{"compound": "Cd₂Br₃Cl₃", "space_group": "C2", "system": "at p = 0.5 GPa", "method": "optB88-vdW", "volume per atom [A^3/atom]": 29.2}
{"compound": "lithium lanthanum bismuth sulfide Li₂LaBiS₄", "space_group": "P2/m", "method": "DFT (PBEsol)", "ΔE_f [eV atom⁻¹]": -1.33}
{"compound": "Sc₈Zr₂ZnHg intermetallic", "space_group": "I4/mmm", "method": "WC", "density of states within about 0.4 eV of the Fermi energy [states/eV per atom]": 1.418}
{"compound": "AgCd2BO4", "space_group": "I-42m", "method": "DFT (PBEsol)", "lowest q = 0 optical phonon frequency ν_opt (minus sign if imaginary) [1/cm]": 46.12}
{"compound": "Cs₄BiAsSb₄", "space_group": "Fmm2", "system": "in the unit cell of Fr₄BiAsSb₄", "method": "r2SCAN meta-GGA", "theoretical smallest valence-to-conduction band gap at the same k-point [eV]": 0.619}
{"compound": "Y₄Si₃GeO₁₄", "space_group": "Pm", "method": "r2SCAN meta-GGA", "Γ-point frequency of the computational cell's topmost phonon branch [1/cm]": 1029, "Y₂Si₂O₇–Y₂Ge₂O₇ mixing energy (P21/m endmembers as reference) [meV/atom]": 3.546}
{"compound": "Al₃P₂Sb", "space_group": "P3m1", "system": "under uniaxial strain of -2.4% in the [112̄0] direction, other dimensions fixed", "method": "HSE06 hybrid DFT", "theoretical bandgap energy [eV]": 0.54}
{"compound": "rubidium rhodium selenide RbRhSe₂", "space_group": "R3m", "method": "HSE06 hybrid DFT", "theoretical smallest valence-to-conduction band gap at the same k-point [eV]": 2.024}
{"compound": "SnS2", "space_group": "Fd-3m", "system": "-3.6% uniaxial strain along [001], other dimensions held", "method": "DFT (PBEsol)", "remark": "without LO-TO splitting", "highest Γ-point phonon frequency [1/cm]": 325, "expt.": "unstrained SnS2 (P-3m1): highest zone-centre phonon 339 cm⁻¹ (single crystal, room-temperature far-infrared reflectivity)"}
{"compound": "K2PdSe2", "space_group": "Cmc21", "method": "SevenNet-0 (machine-learned potential)", "ΔE_f [eV atom⁻¹]": -0.90}
{"compound": "cadmium mercury zinc sulfide Cd₂HgZnS₄", "space_group": "P3m1", "method": "r2SCAN meta-GGA", "lowest q = 0 optical phonon frequency ν_opt (minus sign if imaginary) [1/cm]": 23.89}
{"compound": "Hf2TiN2", "space_group": "R-3m", "method": "PET-OMAD-S (machine-learned potential)", "volume per atom [A^3/atom]": 12.7}
{"compound": "Sc₂ZnAl₃ intermetallic", "space_group": "Pmm2", "method": "HSE06 hybrid DFT", "density of states within about 0.2 eV of the Fermi energy [states/eV per atom]": 0.339}
{"compound": "NbIO₄F₂", "space_group": "P1", "method": "r2SCAN+D3(BJ)", "bulk modulus [GPa]": 26}
{"compound": "rock salt TaC", "space_group": "Fm3̄m", "system": "(110) biaxial strain, ε = +1.6%", "method": "r2SCAN meta-GGA", "density of states within about 0.2 eV of the Fermi energy [states/eV per atom]": 0.308, "mean Fermi velocity ⟨v_F⟩ [10⁵ m/s]": 9.712, "Drude plasma energy ħω_p averaged over directions [eV]": 8.284, "orientation-averaged ρλ product [10⁻¹⁶ Ω m²]": 7.156, "⟨σ_∥⟩ (tension positive) [GPa]": 10.24, "expt.": "unstrained TaC (Fm-3m): plasma energy 7.9 eV (fit to optical phase data)"}
{"compound": "CaSn2Te3", "space_group": "P-3m1", "method": "r2SCAN meta-GGA", "volume per atom [A^3/atom]": 32.8}